Crystal, Space group, Case, experiment, Theory, Remark, Result
HgZnS₂, "P6₃mc, no. 186", +0.75% uniaxial strain along [1-100], -, DFT (r2SCAN), -, reciprocal of the direction-averaged inverse hole effective mass 0.281 m_0; elastic strain energy 0.219 meV atom⁻¹; applied uniaxial stress (σ > 0 for tension) 0.466 GPa
In₄AlAs₅, "I4̄m2, no. 119", -, -, hybrid DFT (HSE06), -, theoretical band gap 0.86 eV
ReSTe, "P6₃mc, no. 186", -, -, DFT (r2SCAN), -, N(E) within ~0.2 eV of E_F 0.743 states/eV per atom
Li₂MnNiO₄, "Imma, no. 74", -, -, PBE+U, -, net magnetization 0.12 μB per atom
W2CrAlN2, P4mm, -1% biaxial strain in the (001) plane, -, DFT (PBEsol), -, theoretical band gap 0.00 eV
α-disodium disulfide, -, at 1 GPa, -, DFT (PBE), -, theoretical minimum direct band gap 1.727 eV
WC-type tantalum(IV) carbide, -, at 3 GPa, -, PW91, -, N(E) within ~0.2 eV of E_F 0.795 states/eV per atom; average v_F 3.788 10⁵ m/s
Ti₄Pt₃CoSi₈, "Pm, no. 6", -, -, optB88-vdW, doubtful: it includes the strain energy of another functional's geometry, heat of formation -0.43 eV per atom
Ni₂AgCu, "Fm3̄m, no. 225", -, -, PET-OMat-S (machine-learned potential), -, atomic volume 12.8 Å3/atom
Cs5RbI6, P-3m1, -, -, DFT (PBEsol), -, bulk modulus B_0 10 GPa
Si₃CGe₂, "P3m1, no. 156", +1.5% biaxial strain in the (0001) plane, -, DFT (PBEsol), -, unit cell dimension a 3.697 Å; c-axis lattice parameter 9.060 Å; mass per unit volume 3.740 g cm⁻³; average nearest-neighbor distance ⟨d_NN⟩ 2.164 Å; shortest C–X distance (X in the first shell) 1.903 Å; longest center-to-vertex distance in the C coordination polyhedron 1.903 Å
titanium(III) nitride, -, +0.8% biaxial strain in the (111) plane, -, SCAN, -, N(E) within ~0.2 eV of E_F 0.402 states/eV per atom; average v_F 7.354 10⁵ m/s
hcp copper, -, at 3 GPa, "Cu (Fm-3m) at ambient pressure: volume 11.49 Å³/atom (180 K, diffraction)", PET-OMAD-S (machine-learned potential), -, atomic volume 11.1 Å3/atom
magnetite (triiron tetraoxide), -, -, "saturation moment per atom 0.586 μB (inverse spinel, low temperature)", DFT (PBE), -, net magnetization 0.57 μB per atom
Li₇NbO₆, "R3, no. 146", +2% biaxial strain in the (10-10) plane, -, HSE06@PBE, -, theoretical minimum direct band gap 6.029 eV
YTiS3, Pm-3m, -, -, WC+SOC, doubtful, N(E) within ~0.2 eV of E_F 0.376 states/eV per atom